Simulation summary

Task: estimate the MACE-MPA-0 (machine-learned potential) result for M'-gadolinium orthotantalate.
Answer: mean atomic volume 13.0 A^3/atom
In experiments on it, the volume is 12.61 Å³/atom (diffraction).

Task: estimate the GGA-PBE result for Ba2SnTiO6 in P4/mmm (-0.5% biaxial strain in the (110) plane).
Answer: calculated band gap 1.74 eV

Q: What does GGA-PBE give for ramsdellite manganese(IV) oxide in Pnma (-1.5% biaxial strain in the (001) plane)?
A: The longest O bond length in the first coordination shell is 1.924 Å and the strain perpendicular to the (001) plane is 2.177 %.

Q: What does GGA-PBEsol give for PbGeC2 in P-4m2 (+1% uniaxial strain along [110])?
A: The unit-cell parameter a is 3.461 Å, the unit-cell parameter c is 4.959 Å, the ρ_calc is 8.493 g cm⁻³, the mean NN distance is 2.079 Å, the shortest center-to-vertex distance in the Pb coordination polyhedron is 2.247 Å and the longest Pb bond length in the first coordination shell is 2.247 Å.